Computed values

Formula; Space group; Case; Theory; Remark; Result; measured
KVSe2; C2/c; -; SevenNet-l3i5 (machine-learned potential); -; volume 30.0 Å³ per atom; -
O6Si2Sn; C2; -; HSE06@PBE; -; computed band gap 5.08 eV; -
(1 0 0)-oriented AlCu3In2O6 surface; C2/m; slab thickness = 21.4 Å; PBE; -; "mean distance to the nearest neighbour 1.902 Å; distance between the film's outermost nuclei 20.76 Å; shortest distance between two atoms 1.807 Å"; -
TaNbC2; P-6m2; -; PBEsol; -; "density of states within about 0.2 eV of the Fermi level 0.810 states/eV per atom; mean Fermi velocity 3.403 10⁵ m/s; shear modulus (Hill average) 127.1 GPa; Young's modulus (Hill average) 334.3 GPa; elastic constant C11 508.9 GPa; elastic constant C12 188.1 GPa"; -
Ba2GeSi3; Imm2; -; PBEsol; -; density of states within about 0.2 eV of the Fermi level 0.316 states/eV per atom; -
MoGeSi; I4mm; (110) surface, 11.6 Å film; r2SCAN; doubtful: it includes the strain energy of another functional's geometry; surface energy 2.05 J/m²; -
MoP3TaW; P3m1; neutral tantalum-on-molybdenum antisite, 24 atoms per supercell; PBEsol; -; density of states within about 0.4 eV of the Fermi level 0.380 states/eV per atom; -
NbS3SeTa; P3m1; scandium dopant on a tantalum site, on 1 of 4 sublattice sites; LDA; -; density of states within about 0.4 eV of the Fermi level 0.603 states/eV per atom; -
SnPbGe2; Pmn21; (100) surface, 6.6 Å film; rev-vdW-DF2; doubtful: it includes the strain energy of another functional's geometry; surface energy 0.63 J/m²; -
tausonite (strontium titanium oxide); -; neutral titanium-site vacancy, 40 atoms per supercell; PBE; doubtful: the moment doesn't fit the electron count, so bands are partly filled on this k-mesh; "net spin moment of the cell 3.333 μB; largest spin moment on one atom 0.400 μB"; -
Nb2Mo3; C2/m; (100) surface, 13.1 Å film; PBE; -; work function 3.98 eV; -
In2Ga4ScAlO12; P1; -; SevenNet-0 (machine-learned potential); -; "transverse speed of sound in a polycrystal 3.284 km/s; elastic Debye temperature 478.7 K"; -
RhGe; P63mc; -; LDA; -; density of states within about 0.4 eV of the Fermi level 0.554 states/eV per atom; -
white tin (tin); -; (1 0 0) surface, slab thickness = 11.9 Å; PBE; -; density of states within about 0.2 eV of the Fermi level 0.505 states/eV per atom; -
(11-20)-oriented AsIn3Sb2 surface; P3m1; slab thickness = 4.5 Å; LDA; doubtful: it includes the strain energy of another functional's geometry; surface energy 0.48 J/m²; -
CdMnZnTe3; Imm2; (010) surface, 6.6 Å film; PW91+U; -; largest spin moment on one atom 4.546 μB; -
HfO2; Pca21; -; PBE; -; energy of formation -3.54 eV per atom; HfO2 (monoclinic, P21/c): formation enthalpy = -1144.7 kJ/mol (298 K)
delta′-niobium mononitride; P63/mmc; -; PBEsol; -; "density of states within about 0.2 eV of the Fermi level 0.203 states/eV per atom; mean Fermi velocity 4.712 10⁵ m/s"; -
(0 0 1)-oriented monoclinic AlGaO3 surface; -; slab thickness = 16.7 Å; PBEsol; -; ionization potential 6.69 eV; -
Cd5Se4Te; I-4m2; -; MACE-MPA-0 (machine-learned potential); -; energy of formation -0.60 eV per atom; -
S2TaTe2Zr; P2/m; -; PBE+D3(BJ); -; volume 23.5 Å³ per atom; -
(0 1 0)-oriented CNTi2 surface; Pmmn; slab thickness = 4.2 Å; PBE; -; work function 3.09 eV; -
AlGa3In2P6; Pm; -; PBE; -; "density 3.989 g/cm³; mean distance to the nearest neighbour 2.415 Å; lattice constant a 6.930 Å; lattice constant b 3.994 Å; lattice constant c 9.802 Å; β of the conventional cell 90.11 °"; -
In9La2Mg; P-3m1; -; r2SCAN; -; "lattice constant a 6.637 Å; lattice constant c 8.294 Å"; -
low cristobalite (silicon dioxide); -; -; HSE06@PBE; -; computed band gap 7.33 eV; SiO2 (α-quartz, P3121): band gap = 8.9 eV
C4Ta3Ti; Pm-3m; -; PBE; doubtful; density of states within about 0.4 eV of the Fermi level 0.333 states/eV per atom; -
Ge3SnTe4; Cm; -; r2SCAN; -; volume 29.2 Å³ per atom; -
α-Al2O3; R-3c; -; PBEsol+D3(BJ); -; computed band gap 5.77 eV; band gap = 8.8 eV
Mg3NiF8; P2/m; neutral F vacancy (site 1 of 4), 24-atom cell, from the pure elements; r2SCAN; doubtful: it includes the strain energy of another functional's geometry; defect formation energy 7.54 eV; -
Ge2SiSn; Pm; -; AM05; doubtful: it includes the strain energy of another functional's geometry; energy of formation 0.07 eV per atom; -
(10-10)-oriented Cl6LiRb2Rh surface; P-3m1; slab thickness = 17.9 Å; PBEsol; -; electron affinity 3.56 eV; -
AlBr2Cl4Cs2In; I4/mmm; -; HSE06; -; computed band gap 3.05 eV; -